Simulation summary

- Bi$_2$Ba$_2$O$_2$Se$_3$ [C2/m]: HSE06 calculated smallest direct band-gap energy E$_g$,dir 1.93 eV
- ThCuPO [P4/nmm]: r2SCAN+rVV10 calculated E$_{gap}$ 0.00 eV
- SnPbO$_2$ [P4mm]: r2SCAN+rVV10 formation energy -1.37 eV/atom
- InTlGe$_2$Se$_6$ [P1]: r2SCAN+rVV10 formation energy -0.46 eV/atom
- Na$_4$RbBr$_5$ [I$\bar{4}$]: r2SCAN+rVV10 atomic volume 37.2 A^3/atom
- Rb$_2$TeSe$_4$ [Cmcm]: r2SCAN+rVV10 atomic volume 31.8 A^3/atom
- HgRbF$_3$ [P4/mmm]: r²SCAN atomic volume 17.6 A^3/atom [lab value: HgRbF3 (Pm-3m): volume = 17.86 Å³/atom (diffraction)]
- Ti2WAl [Fm-3m], compare: structure: RPBE RPBE band gap 0.00 eV
- ThPO$_4$I [Cmcm]: r2SCAN+rVV10 D$_{calc}$ 6.22 g/cm³, signed distance to the hull of all other phases (positive above) 45 meV atom⁻¹, cohesive energy 6.11 eV/atom
- IrHf$_2$Ge [Amm2]: PBE D$_{calc}$ 13.81 g/cm³, signed distance to the hull of all other phases (positive above) 21 meV atom⁻¹, cohesive energy 6.77 eV/atom, DOS at the Fermi level 0.45 per eV per atom
- vanadium monoxide [Cm]: r2SCAN+U calculated E$_{gap}$ 1.73 eV
- Fe5RhN4 [P-4m2]: r²SCAN calculated E$_{gap}$ 0.00 eV
- lithium manganese(III) oxide [Cmc2$_1$]: r2SCAN+U+rVV10 D$_{calc}$ 3.93 g/cm³ [lab value: LiMnO2 (orthorhombic, Pmmn): density = 4.2 g/cm³]
- Mn$_3$Cd$_2$O$_8$ [C2/m]: r2SCAN+U fit to orders, Monte Carlo Curie temperature from exchange parameters fitted to energies of magnetic configurations 47 K
- MnCoB [Ima2]: r²SCAN maximum local magnetic moment 2.80 μB, spontaneous magnetization 1.71 T, abs((N_↑ − N_↓)/(N_↑ + N_↓)) at E$_F$ 29 %, E(lowest non-FM order) − E(FM) 107.6 meV per magnetic atom
- Sn$_2$AcBr$_7$ [Cc]: r2SCAN+rVV10 magnetic moment per atom 0.00 μB per atom